DFT results

rVV10 run on Hf2S3Se (Pm) finished: lowest optical phonon frequency at Γ (imaginary shown as negative) = 53.80 1/cm
HISS run on Ta2Si (P-3m1), -3% biaxial strain in (10-10), no Poisson relaxation finished: lowest optical phonon frequency at Γ (imaginary shown as negative) = 133.4 1/cm
r2SCAN run on BaTiN2 (I-42d), at 20 gigapascals finished: lowest optical phonon frequency at Γ (imaginary shown as negative) = 87.95 1/cm, orientationally averaged electronic relative permittivity εr,∞ = 7.436, long-wavelength index of refraction (isotropic average) = 2.727, refractive index difference ne − no = -0.253
r²SCAN+D3(BJ)-ATM run on SiS2 (P3221), at 4.5 GPa finished: lowest optical phonon frequency at Γ (imaginary shown as negative) = 84.29 1/cm, orientationally averaged electronic relative permittivity εr,∞ = 5.978, long-wavelength index of refraction (isotropic average) = 2.445, refractive index difference ne − no = 0.135
r2SCAN run on TiCoIrSn (I-4m2) finished: lowest optical phonon frequency at Γ (imaginary shown as negative) = 131.8 1/cm
r2SCAN run on K3RbBeP2 (R3m) finished: lowest optical phonon frequency at Γ (imaginary shown as negative) = 53.42 1/cm, orientationally averaged electronic relative permittivity εr,∞ = 4.007, long-wavelength index of refraction (isotropic average) = 2.002
HISS run on NaAlSe2 (C2/c), +1.6% biaxial strain in the (001) plane, other dimensions held finished: lowest optical phonon frequency at Γ (imaginary shown as negative) = 59.25 1/cm
HSE06 run on MgHg2ZnTe4 (P3m1), +3.38% shear, axes [11-20] and [0001] finished: lowest optical phonon frequency at Γ (imaginary shown as negative) = 21.02 1/cm
PBEsol run on LaC3O6H3 (R3m), on the lattice of LuC3O6H3 finished: lowest optical phonon frequency at Γ (imaginary shown as negative) = -83.42 1/cm, orientationally averaged electronic relative permittivity εr,∞ = 3.344, long-wavelength index of refraction (isotropic average) = 1.829, refractive index difference ne − no = -0.004
HSE06 run on MgYScAl (F-43m) finished: lowest optical phonon frequency at Γ (imaginary shown as negative) = 186.5 1/cm
r²SCAN+D3(BJ) run on rhombohedral WS2, under biaxial strain of +3% in the (0001) plane finished: lowest optical phonon frequency at Γ (imaginary shown as negative) = 289.7 1/cm, directionally averaged lattice thermal conductivity κL at room temperature = 97.77 W/m-K, phonon thermal conductivity perpendicular to the c-axis at room temperature = 144.7 W/m-K, lattice thermal conductivity parallel to c (300 K) = 3.979 W/m-K, κl,avg (300 K, no isotope scattering) = 127.4 W/m-K [lab value: unstrained WS2 (P63/mmc): thermal conductivity 53 W/(m K) (bilayer), thermal conductivity 124 W/(m K) (in the basal plane, 295 K), thermal conductivity 2.9 W/(m K) (along c, 295 K, frequency-domain thermoreflectance)]
rev-vdW-DF2 run on AsSeCl (P2_1/m) finished: lowest optical phonon frequency at Γ (imaginary shown as negative) = 66.32 1/cm
rVV10 run on Cu2SnBr6 (R-3), at 4 GPa finished: lowest optical phonon frequency at Γ (imaginary shown as negative) = 39.62 1/cm
rVV10 run on β-GaSe, +1.5% [1-100] uniaxial strain finished: lowest optical phonon frequency at Γ (imaginary shown as negative) = 17.12 1/cm
LDA run on MgHgSe2 (I-42d) finished: lowest optical phonon frequency at Γ (imaginary shown as negative) = 17.25 1/cm
r2SCAN run on MnSi4 (Im-3m), constrained to the MnGe4 lattice (remark: doubtful) finished: lowest optical phonon frequency at Γ (imaginary shown as negative) = -139.6 1/cm